Computed values

| Crystal | Case | Functional | Magnetic moment [μB/atom] | measured |
|---|---|---|---|---|
| XA-type CoFe2Si | biaxial ε∥ = +3%, (001) plane | GAM | 1.5 | unstrained CoFe2Si (F-43m): saturation moment per atom = 1.3 μB (polycrystal, 1.8 K, SQUID magnetometry) |